Calculated properties

Compound, Symmetry, Theory, r2SCAN band gap with spin-orbit coupling [eV], expt.
Sr2CaS3, Immm, r2SCAN+SOC, 2.82, -
ITeZn, C2/m, r2SCAN+SOC, 1.37, -
KO₆Se₂Tl₃, P-3m1, r2SCAN+SOC, 3.39, -
O₆PbV₂, Pnma, r2SCAN+SOC, 2.34, band gap = 2.6 eV
F₇Hg₂KRb₂, I4/mmm, r2SCAN+SOC, 1.69, -
BiCdCl₆Fr, P312, r2SCAN+SOC, 3.34, -
HfNO₃Ta, P2₁, r2SCAN+SOC, 3.29, "Ta0.5Hf0.5N0.5O1.5 (alloy, P21/c): band gap = 2.27 eV (diffuse reflectance)"
C₆H₆N₆S, P2₁/c, r2SCAN+SOC, 3.85, -
BrCa₃H₅, Cmcm, r2SCAN+SOC, 2.65, -
BaAgBiTe3, P21/m, r2SCAN+SOC, 0.31, -
Br₅CaK₂Na, Cmc2₁, r2SCAN+SOC, 4.79, -
K₂N₂O₅Rb₂, Immm, r2SCAN+SOC, 0.14, -
Ag₂O₄W, Pnnm, r2SCAN+SOC, 1.81, "Ag2O4W (Fd-3m): band gap = 3.21 eV (powder, diffuse reflectance)"
AlSiO3, P-31m, r2SCAN+SOC, 5.89, -
K₄PoSe, P4/mmm, r2SCAN+SOC, 1.57, -
PSe, P2₁/c, r2SCAN+SOC, 2.30, -
Ag3AuS2, R32, r2SCAN+SOC, 1.38, -
AlBeLa₃S₇, P6₃, r2SCAN+SOC, 2.51, -
ordered CdTe₀.₅Se₀.₅, P-4m2, r2SCAN+SOC, 0.75, -
HNaO₆V₂, C2/c, r2SCAN+SOC, 3.41, -
stannite CdCu₂S₄Sn, I-42m, r2SCAN+SOC, 0.26, band gap = 1.38 eV
Ca₂SnTe₃, Immm, r2SCAN+SOC, 1.27, -
Br₄CdTl₂, Pbam, r2SCAN+SOC, 2.83, -
AlMgRhZr, F-43m, r2SCAN+SOC, 0.72, -
CoH₆K₂Rb, Fm-3m, r2SCAN+SOC, 2.61, -
ordered BaSe₀.₂₅S₀.₇₅, P2/m, r2SCAN+SOC, 2.15, -
KLiN₂Ti, C2/m, r2SCAN+SOC, 2.26, -
C₁₆H₁₁AgN₄O₃, P-1, r2SCAN+SOC, 1.35, -
ordered Ga₀.₅Al₀.₅Se, I4/mcm, r2SCAN+SOC, 0.32, -
BrClHSc, P-6m2, r2SCAN+SOC, 2.89, -
Ge₃N₄, P31c, r2SCAN+SOC, 2.77, -
Nb₂O₁₁Te₃, P2₁2₁2, r2SCAN+SOC, 3.01, -